Calculated properties

Compound & Space group & System & Method & Remark & Highest Γ-point phonon frequency [1/cm] & experiment \\
\hline
Li2SnWSe6 & R3 & - & PET-OMat-S (machine-learned potential) & without LO-TO splitting & 278 & - \\
rock-salt RbH & Fm-3m & +0.75% biaxial strain in the (001) plane & PBEsol & without LO-TO splitting & 450 & - \\
layered lithium cobalt oxide & R-3m & +3% uniaxial strain parallel to [0001] & PBEsol & without LO-TO splitting & 578 & unstrained LiCoO2 (rhombohedral layered, R-3m): highest zone-centre phonon = 595 cm⁻¹ (Raman spectroscopy) \\
N2TaV & P3m1 & - & SevenNet-0 (machine-learned potential) & without LO-TO splitting & 508 & - \\